Calculated properties

Q: What does SevenNet-l3i5 (machine-learned potential) give for NaScAg$_2$Cl$_6$ (R3, #146)?
A: The single-crystal elastic constant C44 is 6.06 GPa, the ν$_H$ is 0.388, the speed of sound (longitudinal, polycrystalline) is 3.245 km s⁻¹, the polycrystalline transverse sound velocity is 1.386 km s⁻¹ and the Debye temperature derived from elastic moduli is 159.4 K.

Q: What does PET-MAD-S 1.6 (machine-learned potential) give for HgSnSTe (P4/mmm, #123) (remark: without LO-TO splitting)?
A: The ω$_{max}$(Γ) is 162 cm⁻¹.

Q: What does DFT-PBEsol give for ZnTiN2 (I-42d)?
A: The V/N is 11.8 Å3/atom.

Task: estimate the SevenNet-0 (machine-learned potential) result for FeIr$_8$ (I4/mmm, #139) ((001) biaxial strain, ε = +1%).
Answer: V/N 14.2 Å3/atom

Q: What does DFT-PBEsol give for Sn2TiGe3Se12 (P1)?
A: The m$_e$* is 1.23 m_e.

Task: estimate the DFT-r2SCAN result for Mg$_3$Pb$_4$S$_3$Se$_4$ (R3m, #160) (under +1.12% shear between [11$\bar{2}$0] and [0001]).
Answer: ΔE vs. the undeformed cell 0.394 meV per atom and shearing stress 0.465 GPa

Q: What does HSE12s give for La4YZr3Bi2Sb2 (C2)?
A: The density of states within about 0.4 eV of the Fermi energy is 1.101 states/eV per atom.

Task: estimate the MACE-MPA-0 (machine-learned potential) result for TiZnIn (P6$_3$/mmc, #194).
Answer: isotropic shear modulus μ (Hill approximation) 44.99 GPa, E$_{VRH}$ 113.4 GPa, single-crystal elastic constant C11 129.5 GPa, single-crystal elastic constant C12 59.84 GPa, single-crystal elastic constant C13 49.55 GPa and single-crystal elastic constant C33 131.8 GPa

Q: What does DFT-r2SCAN give for TaZnAl$_2$ (I4/mmm, #139)?
A: The enthalpy of formation is -0.22 eV per atom.

Task: estimate the MS-B86bl result for Gd$_2$AgZn (P4/mmm, #123) (ε$_{biax}$ = +2% in the (001) plane, all other strains zero).
Answer: density of states within about 0.2 eV of the Fermi energy 0.774 states/eV per atom, avg. Fermi velocity v$_F$ 3.386 10⁵ m/s, electron spin polarization in an energy window around E$_F$ 20.25 % and largest local spin magnetic moment μ$_{spin}$ 7.004 Bohr magnetons

Task: estimate the TASK result for CsReCl$_6$ (R$\bar{3}$m, #166) (at a pressure of 1 GPa).
Answer: magnetic moment 0.25 μB/atom

Q: What does DFT-PBEsol give for Cu$_3$Ag$_2$In (C2, #5)?
A: The density ρ is 9.809 g/cc, the mean nearest-neighbor separation is 2.567 Å, the lattice parameter along the a axis is 9.119 Å, the lattice constant b is 4.436 Å, the unit-cell parameter c is 5.301 Å and the lattice angle β of the conventional cell is 124.6 deg.

Task: estimate the DFT-PBEsol result for Cu$_2$SnSiCl$_{12}$ (P$\bar{1}$, #2).
Answer: largest local spin magnetic moment μ$_{spin}$ 0.431 Bohr magnetons

Measurements on SnSe2 (P-3m1) find a volume of 25.64 Å³/atom (diffraction).
Task: estimate the rev-vdW-DF2 result for SnSe$_2$ (R$\bar{3}$m, #166).
Answer: V/N 26.2 Å3/atom

Task: estimate the MACE-MPA-0 (machine-learned potential) result for MgHg$_2$Te$_3$ (P$\bar{3}$m1, #164).
Answer: single-crystal elastic constant C11 44.49 GPa, single-crystal elastic constant C12 43.84 GPa, single-crystal elastic constant C13 31.33 GPa, single-crystal elastic constant C33 55.22 GPa and single-crystal elastic constant C44 -33.27 GPa

Q: What does DFT-HSE06 give for Pd5Bi (Cmme) (+2.25% uniaxial strain along [100])?
A: The V/N is 16.3 Å3/atom.

Q: What does PBEsol+U give for Ir2BiAsS2 (P21)?
A: The m$_h$* (harmonic average over directions) is 0.445 m_e.

Q: What does DFT-PBEsol give for Ni2PdAl (P4/mmm)?
A: The enthalpy of formation is -0.48 eV per atom.

Q: What does r2SCAN+rVV10 give for NiCoLa2C (P4/mmm)?
A: The enthalpy of formation is -0.15 eV per atom.

Task: estimate the RPA@r2SCAN result for InTlF$_6$ (R$\bar{3}$, #148).
Answer: enthalpy of formation -2.25 eV per atom

Q: What does BEEF-vdW give for NbW$_2$S$_2$Se$_4$ (P3m1, #156)?
A: The enthalpy of formation is -0.69 eV per atom.

Q: What does SevenNet-0 (machine-learned potential) give for Zn$_2$TiSe$_4$ (I$\bar{4}$2m, #121)?
A: The V/N is 25.7 Å3/atom.

Task: estimate the GLLB-SC result for GaAl$_7$P$_2$As$_6$ (Pm, #6).
Answer: m$_h$* (harmonic average over directions) 0.297 m_e

Task: estimate the DFT-HSE06 result for NbMoAs4 (P2/m).
Answer: V/N 17.2 Å3/atom